Computed values

Calculations on TiTc₃ in No. 166 with r²SCAN yield a theoretical density of 9.75 g/cm^3, an E_coh of 6.12 eV per atom and a N(E_F) of 0.942 per eV per atom. With r²SCAN, we obtain for B2 caesium fluoride an ε_∞ of 2.53, a lowest optical phonon frequency at Γ of 90 cm⁻¹, a highest zone-centre vibrational frequency including the LO shift of 229 cm⁻¹ and a mean infrared-active phonon frequency of 90 cm⁻¹. Experiment gives CsF (Fm-3m) an electronic permittivity of 2.16. Calculations on MoAg₄Zn₅ in No. 123 with r²SCAN yield a magnetization M of 0.00 μ_B/atom. Calculations on Rb3Lu2(AsO4)3 in R-3c with r²SCAN yield a heat of formation of -2.28 eV per atom. With GGA-PBEsol, we obtain for Sc3InO in Pm-3m a ρ(300 K) of 26.3 micro-ohm cm. Calculations on SmZn in No. 221 with PBEsol, fully quasi-harmonic yield a PBEsol orientation-averaged coefficient of linear thermal expansion α at room temperature in the full quasiharmonic approximation of 13.9 ×10⁻⁶ K⁻¹. With r²SCAN, from the optical spectrum, we obtain for Li₁₅Cu₈As₆ in No. 166 (wavelength: 633, thickness: 10) a ħω_p (Drude) of 1.96 eV. Calculations on La₂PdSb₂ in No. 187 with r²SCAN+rVV10 yield a volume of 29.6 Å3/atom. Calculations on KTbGeS₄ in No. 4 with r²SCAN yield a volume of 25.7 Å3/atom. In experiments on it, the volume is 25.19 Å³/atom (298 K, diffraction). With r²SCAN+rVV10, we obtain for BaHg2Tl7 in P4/mmm a volume of 29.2 Å3/atom. Calculations on RaSbO3 in Fm-3m with HSE06 yield a calculated bandgap energy of 1.45 eV. With r²SCAN, we obtain for BaSr3Cu8O16 in Pmmm a magnetization M of 0.00 μ_B/atom. Calculations on K₄MgZnO₄ in No. 55 with r²SCAN yield a theoretical density of 3.08 g/cm^3, an energy above the lowest-energy combination of other phases of 18 meV atom⁻¹ and an E_coh of 3.48 eV per atom. Calculations on RbCo2P2 in I4/mmm with GGA-PBEsol yield a phonon-limited electrical resistivity at room temperature in the lowest-resistivity direction of 12.90 micro-ohm cm, a resistivity anisotropy ρ_max/ρ_min of 9.72, an electron-phonon resistivity at 77 K in the Ziman approximation of 1.99 micro-ohm cm, a temperature coefficient of the phonon-limited resistivity at room temperature of 0.398 % per K, an electron mean free time in the Drude model at room temperature of 24.9 fs and a plasma frequency (PBEsol) of 3.27 eV. Calculations on RaTiN₂ in No. 129 with r²SCAN yield a volume of 16.9 Å3/atom. Calculations on cubic cadmium peroxide in No. 205 with an optimally tuned hybrid with spin-orbit coupling yield a calculated bandgap energy of 3.84 eV. With a learned potential, quasi-harmonic to first order, on a structure that the potential relaxed and DFT didn't, we obtain for CuAl₂SiP₄ in No. 121 a MLIP-predicted CLTE at room temperature, averaged over the three axes of 3.6 ×10⁻⁶ K⁻¹, a MLIP-predicted mode-averaged Gruneisen parameter at room temperature of 0.56, a (∂P/∂T)_V at room temperature from a machine-learned interatomic potential of 1.02 MPa/K, an axial thermal expansivity along a at room temperature using a machine-learned force field of -9.3 ×10⁻⁶ K⁻¹, a coefficient of thermal expansion in the b direction at room temperature calculated with a machine learning interatomic potential of -9.3 ×10⁻⁶ K⁻¹ and an α_c (300 K, MLIP) of 29.3 ×10⁻⁶ K⁻¹. With r²SCAN+rVV10, we obtain for sulvanite (Cu₃VS₄) a magnetization M of 0.00 μ_B/atom. Calculations on copper tantalum nitride in No. 11 with r²SCAN yield a theoretical density of 9.17 g/cm^3 and an E_coh of 6.07 eV per atom. Calculations on CeCo₂B₂C in No. 139 with r²SCAN yield a ρ(300 K) of 34.3 micro-ohm cm. With r²SCAN, of the electrons alone, at long wavelengths, we obtain for Sr₃O₂(O₂) in No. 44 a refraction index of 1.822 and an optical birefringence of 0.065. Calculations on RbYCdSe₃ in No. 63 with r²SCAN yield a theoretical density of 4.76 g/cm^3, an energy above the lowest-energy combination of other phases of 24 meV atom⁻¹ and an E_coh of 3.84 eV per atom. Calculations on Zr₆OsPb₂ in No. 63 with r²SCAN yield a heat of formation of -0.29 eV per atom. With r²SCAN with spin-orbit coupling, we obtain for CsLi₂TlCl₄ in No. 115 a ΔE_valley (VBM, r2SCAN) of 16 meV.